{"formula": "cubic CoGe", "case": "neutral V_Ge defect, 32 atoms per supercell", "xc": "PBEsol", "remark": "doubtful: the moment doesn't fit the electron count, so bands are partly filled on this k-mesh", "net spin magnetization integrated over the cell [μB]": 3.724, "highest spin moment of any atom [μB]": 0.455}
{"formula": "Ti2HfVGe4Si4", "sg": "No. 21", "xc": "PBEsol", "average distance from Hf to its 10 nearest neighbors [Å]": 2.774}
{"formula": "Pd2SnGe(100) surface", "sg": "No. 31", "case": "film thickness 5.3 Å", "xc": "LDA", "surface formation energy [J/m²]": 1.33}
{"formula": "Fe3Ni2(110) surface", "sg": "No. 12", "case": "film thickness 7.5 Å", "xc": "PBEsol", "mean density of states in a window of roughly ±0.2 eV centred on EF [states/eV per atom]": 1.107, "degree of spin polarisation around EF [%]": -65.20, "highest spin moment of any atom [μB]": 2.805}
{"formula": "melonite (NiTe2)", "xc": "PBE", "heat of formation [eV per atom]": -0.22, "lab value": "formation enthalpy = -21 kcal/mol (298 K)"}
{"formula": "W2Ni3Si", "sg": "P63/mmc", "case": "neutral Si-on-Ni antisite, 36-atom cell", "xc": "PBE", "remark": "doubtful", "net spin magnetization integrated over the cell [μB]": 1.886}
{"formula": "IrNi3", "sg": "R-3m", "case": "(11-20) surface, 7.8 Å film", "xc": "optB88-vdW", "remark": "doubtful: it includes the strain energy of another functional's geometry", "surface formation energy [J/m²]": 2.68}
{"formula": "wurtzite GaAs", "sg": "No. 186", "case": "Al_Ga defect, on 1 of 24 sublattice sites", "xc": "r2SCAN+rVV10", "remark": "doubtful: it includes the strain energy of another functional's geometry", "ΔE_sub [eV]": -0.33}
{"formula": "β-Sn3N4(0001) surface", "case": "film thickness 8.6 Å", "xc": "PBEsol", "ionization energy [eV]": 5.79, "lab value": "Sn3N4 (Fd-3m): ionisation energy = 5.9 eV (film)"}
{"formula": "RbKW2O6", "sg": "No. 225", "xc": "PET-OMAD-S (machine-learned potential)", "θD from elastic constants [K]": 564.3}
{"formula": "ScGaAl2N4", "sg": "No. 6", "case": "Cd_Ga defect, on 1 of 4 sublattice sites", "xc": "LDA+U", "net spin magnetization integrated over the cell [μB]": 0.998, "highest spin moment of any atom [μB]": 0.111}
{"formula": "LiBC5", "case": "(010)-oriented slab, ~12 Å thick ({10-10} of the parent hexagonal lattice), outermost C replaced by Si", "xc": "PBE", "average nearest-neighbour interatomic distance [Å]": 1.596, "height difference Δz between the highest and lowest atoms [Å]": 12.02, "first-neighbor distance from a substitutional site to the film's host atoms [Å]": 1.712}